ReW2O9 in P-3m1, uniaxial strain ε = -2% along [11-20] | PET-OMat-S (machine-learned potential) | mean atomic volume: 14.1 Å³/atom
Sc2Ge2S5 in P-3m1 | DFT (LDA) | heat of formation: -1.25 eV atom⁻¹
W3MoSe8 in Pmm2, +3.6% uniaxial strain along [010] | GFN1-xTB (tight binding) | calculated band gap: 1.41 eV
RbKSe3 in Cmc2_1 | MACE-MPA-0 (machine-learned potential) (remark: without LO-TO splitting) | ω_max(Γ): 227 cm^-1
Li2TaNbO6 in R-3, (0001) plane strained biaxially by +1.2% | MACE-MPA-0 (machine-learned potential) | strain-induced change in total energy: 2.420 meV per atom | direction-averaged in-plane stress σ_ip (positive for tension): 2.881 GPa
CdSnPbCl6 in P312 | DFT-PBEsol (remark: doubtful) | orientationally averaged effective hole mass (harmonic average): 0.864 m0
stannous telluride, nanosheet | DFT-PBE | ionization energy: 4.13 eV
Sr2HfFeO6 in Fm-3m, -0.8% biaxial strain in the (001) plane | SevenNet-0 (machine-learned potential) | mean atomic volume: 13.0 Å³/atom
CsCl-type TiRu, (110) plane strained biaxially by -0.8% | DFT-PBEsol | mean atomic volume: 14.0 Å³/atom [experiment: unstrained TiRu (Pm-3m): volume 14.42 Å³/atom (diffraction)]
BaPbZr2O6 in P4/mmm, (001) plane strained biaxially by +0.5% | LAK | electron band mass: 0.87 m0
ordered Ga1.5Al0.5O3 in Cm, uniaxial strain ε = +1% along [001] | DFT (LDA) | mean atomic volume: 10.1 Å³/atom
Hf2TiMoN4 in P4mm, at 9 GPa | LAK | D(E) averaged from about 0.2 eV below to about 0.2 eV above E_F: 0.448 states/eV per atom
SbNbS4 in P-6m2, -1% biaxial strain in the (0001) plane | DFT (LDA) | D(E) averaged from about 0.2 eV below to about 0.2 eV above E_F: 0.598 states/eV per atom | strain-induced change in total energy: 2.322 meV per atom | direction-averaged in-plane stress σ_ip (positive for tension): -1.941 GPa
MgCd3Se2Te2 in P3m1 | AM05 | heat of formation: -0.58 eV atom⁻¹
CdZn7S6Te2 in P3m1 | PBE+D3(BJ) | calculated band gap: 0.15 eV
InGa3Al2As6 in C2, +1.8% shear strain between [001] and [010] | HSE06@PBE | calculated band gap: 1.12 eV
ScB2N3 in Cmc2_1 | DFT-PBEsol | heat of formation: -1.10 eV atom⁻¹
HfWO5 in Pm, -1.5% biaxial strain in the (100) plane | SevenNet-0 (machine-learned potential) | strain-induced change in total energy: 3.480 meV per atom | direction-averaged in-plane stress σ_ip (positive for tension): -2.882 GPa
ZrS2 in P21/c | DFT (r2SCAN) (remark: doubtful: it includes the strain energy of another functional's geometry) | total energy with respect to the Fm-3m structure: -236.4 meV per atom
LiMg14MnO16 in P4/mmm | DFT-PBEsol | mean atomic volume: 9.3 Å³/atom
ordered HgS0.5Se0.5 in P-4m2 | PBE+D4 (remark: doubtful) | arithmetic mean of the Voigt and Reuss shear moduli: 9.82 GPa | Young's modulus (Voigt–Reuss–Hill average): 27.70 GPa | elastic stiffness constant C11: 72.67 GPa | elastic stiffness constant C12: 34.16 GPa | elastic stiffness constant C13: 47.32 GPa | elastic stiffness constant C33: 59.15 GPa
InGa4AlN6 in P3m1 | DFT (r2SCAN) | calculated band gap: 1.44 eV
NiAs-type palladium monoantimonide, at 4 GPa | DFT-PBEsol | mean atomic volume: 19.5 Å³/atom [experiment: PdSb (P63/mmc) at ambient pressure: volume 20.10 Å³/atom (diffraction)]
CsCl-type CoFe, -3.6% biaxial (001) strain at constant perpendicular cell length | DFT-PBEsol | D(E) averaged from about 0.2 eV below to about 0.2 eV above E_F: 0.806 states/eV per atom | average Fermi velocity: 3.494 10⁵ m/s | spin polarization near the Fermi level: -64.71 % | largest atomic spin magnetic moment: 2.567 Bohr magnetons | strain-induced change in total energy: 45.51 meV per atom | direction-averaged in-plane stress σ_ip (positive for tension): -19.69 GPa [experiment: unstrained Fe0.5Co0.5 (B2, Pm-3m): ordered moment 3 μB (for Fe, ordered alloy, approximate value, polarised neutron diffraction)]